DFT results

According to r2SCAN+rVV10, tin(IV) carbonate in Pa3̄ has a bulk modulus of 76 GPa.
According to DFT-r2SCAN, Ag₂HgSnTe₃S in Cm has a magnetic moment of 0.00 μ_B/atom.
At the r2SCAN+U+rVV10 level, MnSnI₄ in P2/c shows an exfoliation energy per unit area of 12.2 meV/Å².
At the r2SCAN+rVV10 level, ScSiTe₃ in P2₁/m shows a modulus of elasticity in shear of 14 GPa and a Young's modulus of elasticity of 37 GPa.
At the DFT-r2SCAN level, half-Heusler MnPtSn in F4̄3m shows a mean atomic volume of 20.0 Å^3/atom. Experiment gives it a volume of 20.47 Å³/atom (diffraction).
According to DFT-HSE06, Li₆₀Ta₁₁VO₆₀ in C2/m has a computed VBM–CBM gap of 3.46 eV.
According to DFT-HSE06, Cu₂CdSiSe₂S₂ in C2 has a computed VBM–CBM gap of 1.88 eV.
At the derived from a search for surface states (r2SCAN) level, Hg₂SiO₄ in Pnma shows a semi-local surface gap normalised to the bulk value, Eg,surf/Eg,bulk of 98 %.
At the HSE06+MBD-FI (on r2SCAN+rVV10's structures) level, Bi2OSe2 in P4/nmm (scheme: MBD-FI, parts: layers) shows an interlayer binding energy (HSE06+MBD-FI) of 28.0 meV/Å².
According to r2SCAN+rVV10, YNiSb in F-43m has a magnetic moment of 0.00 μ_B/atom.
According to r2SCAN, of the electrons alone, at long wavelengths, Mg4Mo2O9 in P-3c1 has a Δn of 0.191 and a refractive index of 2.263.
According to DFT-r2SCAN, BaNi₂P₂ in I4/mmm has a magnetic moment of 0.00 μ_B/atom.
At the DFT-r2SCAN level, WMnP₂ in P6₃/mmc shows a mean atomic volume of 14.0 Å^3/atom.
According to DFT-r2SCAN, WNi₈ in I4/mmm has a heat of formation of -0.01 eV per atom.
At the DFT-r2SCAN level, Cu₂SiSe₃ in Cc shows a computed smallest direct gap of 0.68 eV.
According to DFT-r2SCAN, Co8MnRh15S32 in R-3m has a bulk modulus of 102 GPa.